{"formula": "orthorhombic MgVO3(010) surface", "sg": "Cmcm", "case": "on: anion", "xc": "r2SCAN+U", "H adsorption energy at an anion site [eV]": 0.31}
{"formula": "α-SnO", "sg": "P4/nmm", "xc": "HSE", "calculated min. direct gap [eV]": 2.34, "experimental value": "smallest direct gap = 2.5 eV"}
{"formula": "rhombohedral Sc2ZnO(10-14) surface", "sg": "R-3m", "xc": "r²SCAN", "E_surf [J/m²]": 1.10}
{"formula": "tetragonal Ag6SiO4(SO4)", "sg": "I4_1/amd", "case": "neutral missing O atom, O-rich", "xc": "r²SCAN", "E_form [eV]": 2.59}
{"formula": "monoclinic Y2Zr2N3", "sg": "C2/m", "xc": "r²SCAN", "ρ [g/cm3]": 6.24, "formation energy with respect to competing phases [meV/atom]": 90, "E_coh per atom [eV atom⁻¹]": 6.48, "electronic DOS g(E_F) [per eV per atom]": 0.39}
{"formula": "NbTe5", "sg": "Cmcm", "xc": "r2SCAN+D4", "largest atomic magnetic moment [Bohr magnetons]": 0.51, "saturation magnetic polarisation J_s [T]": 0.00, "spin polarization ratio at the Fermi energy (absolute value) [%]": 0.00, "energy change from FM to the most stable non-FM ordering [meV per magnetic atom]": -10}
{"formula": "tetragonal V3Cr2", "sg": "I4/mmm", "xc": "r2SCAN, harmonic", "min ω_opt(Γ) (r2SCAN, < 0 if imaginary) [cm-1]": 127, "highest Γ-point phonon frequency without LO-TO splitting (r2SCAN) [cm-1]": 292, "lowest wavenumber of the cell-doubling phonons calculated with r2SCAN (negative if imaginary) [cm-1]": 52, "r2SCAN most negative phonon frequency (0 if no imaginary modes) [cm-1]": 0, "phonon cutoff frequency from r2SCAN [cm-1]": 296, "average phonon frequency ⟨ω⟩ calculated with r2SCAN [cm-1]": 224}
{"formula": "hexagonal MgAuGa", "sg": "P-62m", "xc": "r²SCAN", "shear modulus [GPa]": 36, "elastic modulus [GPa]": 94}
{"formula": "CaAl(HPO4)(PO4)·2H2O", "sg": "P21", "case": "(001) surface", "xc": "r2SCAN+rVV10", "E_surf [J/m²]": 0.59}
{"formula": "SbTeI", "sg": "P3m1", "xc": "r2SCAN+D4", "shear modulus [GPa]": 11.9, "elastic modulus [GPa]": 29.8}
{"formula": "TiAl3-type NbGa3", "case": "neutral missing Ga atom", "xc": "r2SCAN with the RPA's correction", "vacancy formation energy for the most electronegative species with RPA correction [eV]": 0.90}
{"formula": "xenotime-type DyAsO4", "xc": "r²SCAN", "mean atomic volume [Å3/atom]": 13.1, "experimental value": "volume = 13.10 Å³/atom (diffraction)"}
{"formula": "Sr2CaP2", "sg": "Pnma", "xc": "r²SCAN", "total magnetic moment per atom [μ_B/atom]": 0.00}
{"formula": "defect chalcopyrite CdGa2S4", "xc": "the study of doping limits (r2SCAN+rVV10, against HSE06's band edges)", "n-type doping limit below the CBM [eV]": 0.34, "Fermi-level limit for hole doping, measured upward from the top of the valence band [eV]": 1.02}
{"formula": "Y6MgFe2", "sg": "Immm", "case": "(110) surface", "xc": "r²SCAN", "E_surf [J/m²]": 0.95}
{"formula": "rhombohedral ZnAlAsS", "sg": "R3m", "xc": "r2SCAN+rVV10, without spin-orbit coupling, averaged at 300 K, over all directions", "average effective mass of holes [m_e]": 0.53}